DFT results

GGA-PBEsol gives indium monosulfide [C2/m] a computed band-gap energy of 0.70 eV. Experimentally, InS (orthorhombic, Pnnm) has a band gap of 2.11 eV (single crystal, 10 K, optical absorption).

GFN1-xTB (tight binding) gives rock salt silver(I) chloride (-0.5% biaxial strain in the (001) plane) an effective mass of electrons of 0.73 mₑ. In experiments on unstrained AgCl (Fm-3m), the electron mass is 0.43 m_e (polaron).